First-principles data

GGA-PBEsol run on Ag₅NiSn₂ (#160) finished: cell length a = 4.604 angstrom, unit-cell parameter c = 22.53 angstrom, theoretical density = 10.06 g/cm3, mean NN distance = 2.741 angstrom
r²SCAN run on PtPd₂Cu (#123) finished: cell length a = 3.855 angstrom, unit-cell parameter c = 3.827 angstrom, theoretical density = 13.76 g/cm3, mean NN distance = 2.716 angstrom
HSE run on Pb₆S₂SeTe₃ (#47), under biaxial strain of +0.75% in the (001) plane finished: cell length a = 4.484 angstrom, b-axis lattice constant = 6.371 angstrom, unit-cell parameter c = 13.30 angstrom, theoretical density = 7.734 g/cm3, mean NN distance = 3.139 angstrom, min. Pb–1NN distance = 3.110 angstrom
r²SCAN run on CdCoOS (#129) finished: cell length a = 3.834 angstrom, unit-cell parameter c = 8.696 angstrom, theoretical density = 5.701 g/cm3, mean NN distance = 2.272 angstrom
r2SCAN+rVV10 run on NbSnPtTe6 (R3), +2% biaxial strain in the (0001) plane finished: cell length a = 7.342 angstrom, unit-cell parameter c = 17.16 angstrom, theoretical density = 7.288 g/cm3, mean NN distance = 2.756 angstrom, min. Nb–1NN distance = 2.769 angstrom, largest Nb–ligand distance in the first coordination shell = 2.822 angstrom
r²SCAN run on Sc₅SiSeS₃ (#8), under biaxial strain of -2.4% in the (010) plane finished: cell length a = 11.62 angstrom, b-axis lattice constant = 5.355 angstrom, unit-cell parameter c = 8.209 angstrom, theoretical density = 3.932 g/cm3, mean NN distance = 2.562 angstrom, min. Si–1NN distance = 2.543 angstrom
r²SCAN run on In₆N₂P₃Sb (#6), under biaxial strain of +1% in the (010) plane finished: cell length a = 5.744 angstrom, b-axis lattice constant = 3.950 angstrom, unit-cell parameter c = 12.38 angstrom, theoretical density = 5.509 g/cm3, mean NN distance = 2.374 angstrom, min. Sb–1NN distance = 2.766 angstrom
r²SCAN run on Mg₂Zn₂S₃Se (#160) finished: cell length a = 3.941 angstrom, unit-cell parameter c = 38.93 angstrom, theoretical density = 3.373 g/cm3, mean NN distance = 2.399 angstrom
HSE run on silver aluminium diselenide (AgAlSe₂) (#115) finished: cell length a = 3.946 angstrom, unit-cell parameter c = 6.352 angstrom, theoretical density = 4.916 g/cm3, mean NN distance = 2.476 angstrom, min. Al–1NN distance = 2.414 angstrom, largest Al–ligand distance in the first coordination shell = 2.414 angstrom; vs observed: AgAlSe2 (chalcopyrite, I-42d): density = 5.07 g/cm³ (X-ray)
HSE run on CaPb2Te3 (Immm) finished: cell length a = 4.582 angstrom, b-axis lattice constant = 6.475 angstrom, unit-cell parameter c = 13.78 angstrom, theoretical density = 6.802 g/cm3, mean NN distance = 3.223 angstrom
GGA-PBEsol run on FeAg₂ZnO₄ (#10), parallel spins finished: cell length a = 5.223 angstrom, b-axis lattice constant = 2.918 angstrom, unit-cell parameter c = 6.374 angstrom, theoretical density = 7.168 g/cm3, mean NN distance = 1.946 angstrom
HSE run on Ca₃SiO (#62), pressurized to 3 GPa finished: cell length a = 6.560 angstrom, b-axis lattice constant = 9.284 angstrom, unit-cell parameter c = 6.579 angstrom, theoretical density = 2.724 g/cm3, mean NN distance = 2.479 angstrom, min. Si–1NN distance = 3.081 angstrom; vs observed: Ca3SiO (Pnma): a = 6.666, b = 9.426, c = 6.676 Å (diffraction, on the paper's own axes)
r²SCAN run on Cd₃SnS₃Te (#38) finished: cell length a = 4.149 angstrom, b-axis lattice constant = 11.12 angstrom, unit-cell parameter c = 8.280 angstrom, theoretical density = 5.908 g/cm3, mean NN distance = 2.722 angstrom
GGA-PBEsol run on AuSn (#11) finished: cell length a = 4.357 angstrom, b-axis lattice constant = 3.643 angstrom, unit-cell parameter c = 5.567 angstrom, theoretical density = 12.21 g/cm3, mean NN distance = 2.795 angstrom, conventional-cell β = 103.6 deg; vs observed: AuSn (NiAs type, P63/mmc): density = 11.6 g/cm³
r²SCAN run on Hf4ZnGaN2 (P-6m2) finished: cell length a = 3.207 angstrom, unit-cell parameter c = 13.78 angstrom, theoretical density = 11.86 g/cm3, mean NN distance = 2.390 angstrom
r²SCAN run on Hf₂Zr₂Al₃ (#191), under biaxial strain of -1% in the (0001) plane finished: cell length a = 5.325 angstrom, unit-cell parameter c = 5.449 angstrom, theoretical density = 7.699 g/cm3, mean NN distance = 2.773 angstrom, min. Al–1NN distance = 2.662 angstrom, largest Al–ligand distance in the first coordination shell = 3.128 angstrom